Within MACE-MPA-0 (machine-learned potential), FeCr$_2$O$_4$ (iron(II) chromite) [Fd$\bar{3}$m] (-1% biaxial strain in the (001) plane) is found to have a cell volume per atom of 11.1 Å^3/atom. In the lab, unstrained FeCr2O4 (Fd-3m) shows a volume of 10.50 Å³/atom (diffraction). Within DFT-PBE, Ba2TiPbO6 [P4/mmm] (remark: without LO-TO splitting) is found to have a maximum zone-center phonon frequency (no LO-TO splitting) of 649 cm-1. PtZr$_3$S$_8$ [R$\bar{3}$m] was studied in DFT-PBE, where its Debye temperature from elastic wave velocities equals 263.2 K. Within DFT-r2SCAN, AgCrO2 [C2/m] is found to have a magnetic moment of 0.00 Bohr magnetons per atom. AlGa$_2$YN$_4$ [Pm] was studied in PET-OMAD-S (machine-learned potential), where its VRH shear modulus G equals 67.87 GPa and its Young's modulus E in the Hill approximation equals 177.8 GPa. Within DFT-r2SCAN, MgTiO$_3$ (magnesium metatitanate) [C2/m] is found to have a hole effective mass m$_h$* harmonically averaged over directions of 2.281 m₀. Zn3As2 [Pn-3m] (at 4 GPa) was studied in DFT-PBE (remark: doubtful), where its average DOS within approximately ±0.2 eV of the Fermi level equals 0.163 states/eV per atom. Within DFT-r2SCAN, rock-salt lanthanum monosulfide [Fm$\bar{3}$m] (remark: without LO-TO splitting) is found to have a maximum zone-center phonon frequency (no LO-TO splitting) of 258 cm-1. Within DFT-PBE, Co$_3$La$_3$Sb$_4$ [I$\bar{4}$3d] is found to have a cell volume per atom of 23.4 Å^3/atom. Within DFT-PBE, HfZr2NbN4 [Cmmm] (+2.25% biaxial strain in the (001) plane) is found to have an average DOS within approximately ±0.2 eV of the Fermi level of 0.363 states/eV per atom. monoclinic indium germanate was studied in TPSS, where its m$_e$* equals 0.24 m₀. Within PET-OMat-S (machine-learned potential), HgCd$_5$STe$_5$ [Cm] is found to have a VRH shear modulus G of 13.12 GPa, a Young's modulus E in the Hill approximation of 35.13 GPa, a ν (Hill average) of 0.339, a polycrystalline longitudinal elastic wave velocity v$_l$ of 3.064 km s⁻¹, a speed of sound (shear waves, polycrystal) of 1.512 km s⁻¹ and a Debye temperature from elastic wave velocities of 155.2 K. MnNiAsBr [P3m1] (at 4 GPa) was studied in DFT-PBEsol, where its average DOS within approximately ±0.2 eV of the Fermi level equals 0.492 states/eV per atom, its mean carrier speed at the Fermi energy equals 2.937 10⁵ m/s, its near-E$_F$ spin polarization equals 44.50 % and its largest local magnetic moment (spin contribution) equals 3.174 μ_B. Within DFT (LDA), ScCsTl$_2$F$_6$ [I4/m] is found to have a m$_e$* of 0.53 m₀. Within SevenNet-l3i5 (machine-learned potential), orthorhombic magnesium silicon nitride (+1% uniaxial strain along [100]) is found to have a cell volume per atom of 10.9 Å^3/atom. Sn$_5$Cr$_6$La [R$\bar{3}$m] was studied in DFT-PBE, where its magnetic moment equals 0.16 Bohr magnetons per atom.